## tetragonal C4CaHgN4S4 in I-4
DFT-PBEsol results
formation energy: -0.07 eV per atom

## Rb2ZnO2 in I4/mmm
DFT (LDA) results
computed smallest direct gap: 1.842 eV

## rhombohedral Ba2LaO6Ru in R-3, +1% uniaxial strain along [11-20]
DFT-PBEsol results
remark: not the ground state
largest spin moment on one atom: 1.665 μB
energy relative to the unstrained cell: 0.360 meV/atom
uniaxial stress, positive in tension: 0.968 GPa
observed: unstrained Ba2LaO6Ru (P-1): ordered moment 1.96 μB (powder, for Ru, neutron diffraction)

## Nowotny–Juza lithium zinc arsenide, at 4.5 GPa
DFT-HSE06 results
computed smallest direct gap: 1.992 eV
observed: LiZnAs (F-43m) at ambient pressure: band gap 1.51 eV